Computed values

CeCuCd (P-62m, #189) was studied in PBEsol+SOC, where its near-Fermi-level density of states (DOS, window half-width ≈ 0.2 eV) equals 2.483 states/eV per atom and its maximum spin magnetic moment on a single atom equals 0.045 μ_B.

Ir<sub>3</sub>Fe<sub>3</sub>Cu<sub>2</sub> (Cmmm, #65) was studied in LDA, where its near-Fermi-level density of states (DOS, window half-width ≈ 0.2 eV) equals 0.976 states/eV per atom, its spin polarization near the Fermi level equals 5.35 % and its maximum spin magnetic moment on a single atom equals 2.540 μ_B.

Within LDA, Co<sub>2</sub>Ga<sub>2</sub>Se<sub>5</sub> (P-3m1, #164) (pressure: 1.5 GPa) (remark: doubtful) is found to have a near-Fermi-level density of states (DOS, window half-width ≈ 0.2 eV) of 0.530 states/eV per atom.

Within HSE, NbMn<sub>2</sub>O<sub>6</sub> (C2/m, #12) is found to have a near-Fermi-level density of states (DOS, window half-width ≈ 0.2 eV) of 0.157 states/eV per atom, a spin polarization near the Fermi level of 100 % and a maximum spin magnetic moment on a single atom of 3.231 μ_B.

Mn<sub>4</sub>Pd<sub>3</sub>Ni (I4/mmm, #139) was studied in HSE12s, where its near-Fermi-level density of states (DOS, window half-width ≈ 0.2 eV) equals 0.249 states/eV per atom, its spin polarization near the Fermi level equals -12.68 % and its maximum spin magnetic moment on a single atom equals 4.362 μ_B.

Within r²SCAN, Co<sub>2</sub>Pt<sub>2</sub>PdNi (P4mm, #99) (under biaxial strain of +0.75% in the (001) plane) is found to have a near-Fermi-level density of states (DOS, window half-width ≈ 0.2 eV) of 0.924 states/eV per atom, a spin polarization near the Fermi level of -69.83 % and a maximum spin magnetic moment on a single atom of 2.221 μ_B.

Within r²SCAN, Lu<sub>4</sub>InGaN<sub>2</sub> (P-6m2, #187) (using the Y<sub>4</sub>InGaN<sub>2</sub> cell parameters) is found to have a near-Fermi-level density of states (DOS, window half-width ≈ 0.2 eV) of 0.468 states/eV per atom, a G<sub>Hill</sub> of 52.59 GPa, a Young's modulus E in the Hill approximation of 125.6 GPa, a C<sub>11</sub> of 138.5 GPa, a C<sub>12</sub> of 34.49 GPa and a C<sub>13</sub> of 34.04 GPa.

Within SCAN, TiTa<sub>2</sub>Ge<sub>2</sub> (P4/mbm, #127) is found to have a near-Fermi-level density of states (DOS, window half-width ≈ 0.2 eV) of 0.302 states/eV per atom.

Within HSE, MnGa4 (Im-3m) (-1% biaxial strain in the (110) plane) (remark: not the ground state) is found to have a near-Fermi-level density of states (DOS, window half-width ≈ 0.2 eV) of 0.215 states/eV per atom, a spin polarization near the Fermi level of 66.64 % and a maximum spin magnetic moment on a single atom of 1.538 μ_B. Experiment gives MnGa4 (Im-3m) an ordered moment of 0.8 μB (for Mn, at 1.5 K, by neutron powder diffraction, on a polycrystal).

HfCrCN (P3m1, #156) was studied in r²SCAN (remark: not the ground state), where its near-Fermi-level density of states (DOS, window half-width ≈ 0.2 eV) equals 0.262 states/eV per atom, its spin polarization near the Fermi level equals -7.38 % and its maximum spin magnetic moment on a single atom equals 2.621 μ_B.

La2Li3AlSn4 (P-4m2) was studied in SCAN, where its near-Fermi-level density of states (DOS, window half-width ≈ 0.2 eV) equals 0.116 states/eV per atom.

Cu<sub>8</sub>SnGe (P422, #89) (+1% [110] uniaxial strain) was studied in r²SCAN, where its near-Fermi-level density of states (DOS, window half-width ≈ 0.2 eV) equals 0.236 states/eV per atom, its ΔE vs. the undeformed cell equals 0.408 meV/atom and its stress along the uniaxial loading direction (positive for tension) equals 1.117 GPa.

PbCdSSe (P2/m, #10) was studied in OFR2, where its near-Fermi-level density of states (DOS, window half-width ≈ 0.2 eV) equals 0.134 states/eV per atom.

In<sub>3</sub>Se<sub>2</sub>S<sub>2</sub> (C2/m, #12) was studied in BEEF-vdW, where its near-Fermi-level density of states (DOS, window half-width ≈ 0.2 eV) equals 0.170 states/eV per atom.

HfCr<sub>2</sub>In (P4/mmm, #123) was studied in r2SCAN+SOC (remark: not the ground state; doubtful), where its near-Fermi-level density of states (DOS, window half-width ≈ 0.2 eV) equals 0.527 states/eV per atom.

Within r²SCAN, LiCuVF6 (P312) (remark: doubtful) is found to have a near-Fermi-level density of states (DOS, window half-width ≈ 0.2 eV) of 0.394 states/eV per atom, a spin polarization near the Fermi level of 100 % and a maximum spin magnetic moment on a single atom of 1.591 μ_B.

Within HSE, Ti2WHf3 (P4/mmm) is found to have a near-Fermi-level density of states (DOS, window half-width ≈ 0.2 eV) of 1.274 states/eV per atom.

Within vdW-DF3-opt1, Ir3Si2 (P-3m1) (+2% biaxial strain in the (0001) plane, other dimensions held) is found to have a near-Fermi-level density of states (DOS, window half-width ≈ 0.2 eV) of 0.219 states/eV per atom, a ΔE vs. the undeformed cell of 20.03 meV/atom and a mean in-plane stress (negative in compression) of 10.88 GPa.

Within HSE, MoNi<sub>7</sub> (P-6m2, #187) (+1% equibiaxial strain in (0001), other strain components zero) is found to have a near-Fermi-level density of states (DOS, window half-width ≈ 0.2 eV) of 0.550 states/eV per atom, a ΔE vs. the undeformed cell of 3.581 meV/atom and a mean in-plane stress (negative in compression) of 5.071 GPa.

Within HSE, Co<sub>4</sub>ZnGaN<sub>2</sub> (P-6m2, #187) is found to have a near-Fermi-level density of states (DOS, window half-width ≈ 0.2 eV) of 0.188 states/eV per atom.

MnPtPd<sub>2</sub> (P4/mmm, #123) (using the MnPtNi<sub>2</sub> cell parameters) was studied in rMS-RPBEl, where its near-Fermi-level density of states (DOS, window half-width ≈ 0.2 eV) equals 0.784 states/eV per atom, its avg. Fermi velocity v<sub>F</sub> equals 3.988 10⁵ m/s, its spin polarization near the Fermi level equals 28.09 % and its maximum spin magnetic moment on a single atom equals 3.601 μ_B.

Nb<sub>2</sub>Mo<sub>2</sub>CN<sub>3</sub> (P3m1, #156) ([0001] axis strained by +2.4%, remaining dimensions unchanged) was studied in r²SCAN, where its near-Fermi-level density of states (DOS, window half-width ≈ 0.2 eV) equals 0.337 states/eV per atom, its ΔE vs. the undeformed cell equals 11.98 meV/atom and its stress along the uniaxial loading direction (positive for tension) equals 15.27 GPa.

Mn<sub>5</sub>Ge (P-62m, #189) was studied in r²SCAN, where its near-Fermi-level density of states (DOS, window half-width ≈ 0.2 eV) equals 0.749 states/eV per atom.

Eu<sub>2</sub>BiSb<sub>2</sub> (Immm, #71) ([010] axis strained by +2%, remaining dimensions unchanged) was studied in r²SCAN, where its near-Fermi-level density of states (DOS, window half-width ≈ 0.2 eV) equals 1.448 states/eV per atom, its spin polarization near the Fermi level equals 79.80 % and its maximum spin magnetic moment on a single atom equals 6.466 μ_B.

Within GGA-PBEsol, Cr<sub>7</sub>Ge (Pm-3, #200) (under biaxial strain of -2% in the (111) plane) is found to have a near-Fermi-level density of states (DOS, window half-width ≈ 0.2 eV) of 0.921 states/eV per atom, a ΔE vs. the undeformed cell of 11.05 meV/atom and a mean in-plane stress (negative in compression) of -7.828 GPa.

Within optB86b-vdW, Ta2NbRe4 (C2/m) is found to have a near-Fermi-level density of states (DOS, window half-width ≈ 0.2 eV) of 0.631 states/eV per atom.

Sr2IrRhZn4 (Amm2) was studied in HISS, where its near-Fermi-level density of states (DOS, window half-width ≈ 0.2 eV) equals 0.416 states/eV per atom.

MnFeGe (Pmmn, #59) (pressure: 4 GPa) was studied in r²SCAN, where its near-Fermi-level density of states (DOS, window half-width ≈ 0.2 eV) equals 0.398 states/eV per atom, its spin polarization near the Fermi level equals -37.29 % and its maximum spin magnetic moment on a single atom equals 3.260 μ_B.

Rh<sub>4</sub>Cu<sub>2</sub>In<sub>2</sub>BC (I4/mmm, #139) (sheared by +2.25% between the [110] and [001] axes) was studied in r2SCAN+SOC, where its near-Fermi-level density of states (DOS, window half-width ≈ 0.2 eV) equals 0.308 states/eV per atom, its ΔE vs. the undeformed cell equals 0.555 meV/atom and its τ equals 0.621 GPa.

PtNi2CuTi4 (P4mm) (on the lattice of PtNi2CuAl4) was studied in HSE, where its near-Fermi-level density of states (DOS, window half-width ≈ 0.2 eV) equals 0.750 states/eV per atom.

ScPt<sub>2</sub>Ag (P4/mmm, #123) was studied in HSE12s, where its near-Fermi-level density of states (DOS, window half-width ≈ 0.2 eV) equals 0.139 states/eV per atom.

V<sub>3</sub>B<sub>2</sub> (P4/mbm, #127) was studied in M06-SX, where its near-Fermi-level density of states (DOS, window half-width ≈ 0.2 eV) equals 0.174 states/eV per atom.